Simulation summary

CsLiO in Cmcm, orthorhombic was studied in PBE+U+D3, where its lowest optical phonon frequency at Γ (imaginary shown as negative) equals 55.17 cm⁻¹.

ZrAg$_{5}$Sn$_{2}$ in Pmm2, orthorhombic was studied in vdW-DF-C09, where its volume equals 19 A^3/atom.

Within SevenNet-0 (machine-learned potential), layered lithium nickel oxide (under biaxial strain of +3.6% in the (0001) plane, other dimensions fixed) is found to have an elastic strain energy of 19.37 meV atom⁻¹ and a half-trace of the in-plane stress tensor (compression negative) of 9.622 GPa.

When SnO2 (P42/mnm) is measured, the bulk modulus is 212.3 GPa (single crystal, 298 K, ultrasonic pulse superposition). Within rigid-ion Morse (force field), SnO$_{2}$ (tin dioxide) in Pbca, orthorhombic is found to have a compression modulus of 189 GPa.

Within PBE+U, MgNi$_{2}$Ta$_{2}$O$_{8}$ in C2/c, monoclinic is found to have a largest atomic spin magnetic moment of 1.770 μB.

Ni$_{4}$Au$_{3}$Ag$_{2}$Sn$_{3}$ in P-3m1, trigonal was studied in MACE-MPA-0 (machine-learned potential) (remark: without LO-TO splitting), where its maximum zone-center phonon frequency (no LO-TO splitting) equals 177 cm⁻¹.

Within PBEsol, a sheet of ZrSSe is found to have an E$_{vac}$ − E$_{CBM}$ of 5.3 eV.

Within PBE+U, Ba5SrMn6O18 in P-6m2 is found to have a volume of 13 A^3/atom.

Within LDA, B$_{2}$NP in Pmm2, orthorhombic (at 1 GPa) (remark: doubtful) is found to have a hole effective mass m$_{h}$* harmonically averaged over directions of 0.472 m₀.

Within AM05, W$_{2}$MoO$_{9}$ in P-3m1, trigonal is found to have a calculated bandgap of 0.2 eV.

Within revTPSS, SnGe$_{2}$Si$_{5}$ in P3m1, trigonal (-0.8% (0001) biaxial strain) is found to have a volume of 22 A^3/atom.

When MnTe2 (Pa-3) is measured, the volume is 27.89 Å³/atom (diffraction). MnTe$_{2}$ (manganese ditelluride) in Pa-3, cubic was studied in MACE-MPA-0 (machine-learned potential), where its volume equals 25 A^3/atom.

Within r²SCAN+rVV10, Li$_{2}$ZrWO$_{6}$ in P4/m, tetragonal is found to have a Voigt–Reuss–Hill shear modulus of 88.84 GPa, a Hill-averaged Young's modulus of 222.8 GPa, a C$_{11}$ of 229.2 GPa, a C$_{12}$ of 118.3 GPa and a C$_{13}$ of 53.81 GPa.

Within vdW-DF2, HgPbSe$_{2}$ in P4/mmm, tetragonal (remark: without LO-TO splitting) is found to have a maximum zone-center phonon frequency (no LO-TO splitting) of 91 cm⁻¹.

When unstrained ZnO (wurtzite, P63mc) is measured, the Young's modulus is 126 GPa (Voigt average from measured single-crystal stiffnesses). When unstrained ZnO (zincite, P63mc) is measured, the shear modulus is 44.2 GPa (polycrystal, 298 K, 99% dense, ultrasonic interferometry). ZnO (zinc oxide) in Fm-3m, cubic (same cell size and shape as NiO) was studied in LDA, where its Voigt–Reuss–Hill shear modulus equals 106.2 GPa, its Hill-averaged Young's modulus equals 290.0 GPa, its C$_{11}$ equals 558.9 GPa, its C$_{12}$ equals 259.1 GPa and its C$_{44}$ equals 84.06 GPa.

Measurements on unstrained NaMnAs (tetragonal Cu2Sb-type, P4/nmm) find an ordered moment of 4 μB (powder, for Mn, neutron diffraction). Within PBEsol, NaMnAs in P4/nmm, tetragonal (+1.2% (110) biaxial strain) is found to have a largest atomic spin magnetic moment of 3.350 μB, an elastic strain energy of 1.379 meV atom⁻¹ and a half-trace of the in-plane stress tensor (compression negative) of 1.026 GPa.

PbSiCSn in Pmm2 (+2% uniaxial strain along [010], other dimensions held) was studied in rev-vdW-DF2 (remark: doubtful), where its elastic strain energy equals 2.303 meV atom⁻¹.

Ge3SiO8 in Immm was studied in PW91, where its calculated bandgap equals 2.3 eV.

NiCo2PtAl2 in P-4m2 was studied in PBEsol, where its volume equals 15 A^3/atom.

TiFe in Pm-3m, cubic (+1.2% (001) biaxial strain) was studied in PBEsol (remark: without LO-TO splitting), where its maximum zone-center phonon frequency (no LO-TO splitting) equals 242 cm⁻¹.

Zr$_{2}$Ni$_{8}$AgGa in R3m, rhombohedral was studied in PBE, where its a equals 4.829 Å, its cell parameter along the c axis equals 23.59 Å, its density ρ equals 8.675 g/cc, its average nearest-neighbor distance ⟨d$_{NN}$⟩ equals 2.531 Å, its shortest bond length from Zr to its first coordination sphere equals 2.804 Å and its distance from Zr to its farthest first-shell neighbor equals 2.965 Å.

Ge₄STeSe₂ in Pm, No. 6 was studied in PBE0@PBE, where its calculated bandgap equals 1.8 eV.

Experiment gives unstrained LiBiO3 (Pccn) an optical gap of 1.63 eV (diffuse reflectance). LiBiO$_{3}$ (lithium bismuthate) in R-3c, rhombohedral (same cell size and shape as LiNbO$_{3}$) was studied in HSE06@PBE, where its calculated E$_{g}$ (direct) equals 2.341 eV.

SnGeO$_{4}$ in Cmmm, orthorhombic was studied in GW (G0W0@PBE), where its calculated bandgap equals 2.6 eV.